Calculated properties

AgTlTe (space group Pnma), (010) surface, 7.4 Å film by HSE06@PBE -> calculated direct gap E_g,dir 1.655 eV
InAlSb₂ (space group No. 160), (11-20) facet, 4.5 Å thin film by DFT (r2SCAN) -> calculated direct gap E_g,dir 1.657 eV
GaAlAsSb (space group No. 8) by DFT (r2SCAN) -> calculated direct gap E_g,dir 0.758 eV
GeSiN₂O (space group No. 4), (100) facet, 19.3 Å thin film by DFT-PBE -> calculated direct gap E_g,dir 3.048 eV
HAlO₂ (space group No. 205) by DFT (r2SCAN) -> calculated direct gap E_g,dir 6.356 eV
GaAlO₃, (100) thin film, slab thickness of about 12 Å, indexed in the ordered cell, Al atoms nearest the surface replaced with In by DFT-PBEsol -> calculated direct gap E_g,dir 2.368 eV
lithium iodide, (110) thin film, film thickness ~10 Å by HSE03 -> calculated direct gap E_g,dir 4.306 eV
boron nitride (space group No. 187), nanosheet, thickness 1 layer by rSCAN -> calculated direct gap E_g,dir 5.362 eV; vs experiment: BN (hexagonal (h-BN), P63/mmc): smallest direct gap = 6.4 eV (film, 300 K, photocurrent spectroscopy)
cadmium diphosphide (space group No. 33), (010) facet, 8.2 Å thin film by HSE06@PBE -> calculated direct gap E_g,dir 1.450 eV; vs experiment: bulk CdP2 (P43212): band gap = 2.02 eV (single crystal, 293 K)
SnSi₂ (space group No. 12), (100) facet, H-terminated 6.2 Å slab by SCAN -> calculated direct gap E_g,dir 1.338 eV
titanium dioxide (space group No. 62), (001) facet, 9.1 Å thin film by DFT (LDA) -> calculated direct gap E_g,dir 2.526 eV; vs experiment: bulk TiO2 (anatase, I41/amd): smallest direct gap = 3.5 eV
germanium (space group No. 206), (110) facet, H-terminated 7.5 Å slab by PW91 -> calculated direct gap E_g,dir 0.522 eV
Sr₂ZrSnO₆ (space group No. 127), (100) facet, 11.6 Å thin film by HSE03 -> calculated direct gap E_g,dir 3.510 eV
HfNF (space group No. 31), (100) facet, 5.0 Å thin film by optB88-vdW -> calculated direct gap E_g,dir 2.215 eV
gallium nitride, (10-10) thin film, thickness ~11 Å, Al replacing the outermost Ga atoms by DFT-PBE -> calculated direct gap E_g,dir 1.710 eV
Sn₂BiSb₃Te₈ (space group No. 6), nanosheet, 2-layer by PBE0@PBE -> calculated direct gap E_g,dir 1.053 eV